First-principles data

According to r²SCAN, monoclinic CsAgCl2 (cesium silver chloride) [C2/c, No. 15] has an electronic permittivity by r2SCAN of 2.84.
According to derived from a Pourbaix diagram (r2SCAN+U, with tabulated energies of ions and oxides), monoclinic BiMnTeO6 [C2, No. 5] has a largest driving force per Mn atom to decompose in water at pH 0 from 1.23 to 1.8 V of 1.18 eV.
According to r²SCAN, tetragonal Sr3Fe2O5I2 [I4/mmm, No. 139] has a volume of 19 Å³/atom.
According to HSE, orthorhombic Rb2MnSe2 (rubidium manganese selenide) [Ibam, No. 72] has a calculated band gap of 3.0 eV.
According to r2SCAN+rVV10, hexagonal Mn2PCl [P-6m2, No. 187] has a calculated band gap of 1.0 eV.
At the r2SCANh level, tetragonal ordered Mg0.5Zn0.5Po [I-42d, No. 122] shows an energy of formation of -0.6 eV/atom.
At the r²SCAN level, hexagonal ThMn3Al2 intermetallic [P6/mmm, No. 191] shows a largest atomic moment of 3.57 μB, a magnetisation of 0.00 T, a size of the spin polarisation at Fermi level of 0.0 % and a lead of parallel spins over the best other order of -100.8 meV per magnetic atom.
At the GGA-PBE level, Na3MoCl6 [P-31c] shows a net moment of 0.0 μB/atom.
At the r2SCAN+rVV10 level, rhombohedral K2MgSc2S5 (potassium magnesium scandium sulfide) [R3m, No. 160] shows a density of 2.63 g/cm³ and a cohesive energy of 4.71 eV/atom.
According to r²SCAN, cubic Rh4CuGa3 intermetallic [Im-3m, No. 229] has a density of 10.71 g/cm³, a cohesive energy of 4.88 eV/atom and a states at Fermi level of 0.446 per eV per atom.
At the r2SCAN+rVV10 level, hexagonal RbCoBr3 (rubidium cobalt bromide) [P63/mmc, No. 194] shows a net moment of 0.0 μB/atom.
At the r²SCAN level, monoclinic K2LiFe3Se4 (potassium lithium iron selenide) [C2/m, No. 12] shows a largest atomic moment of 3.20 μB, a magnetisation of 0.00 T and a lead of parallel spins over the best other order of -46 meV per magnetic atom.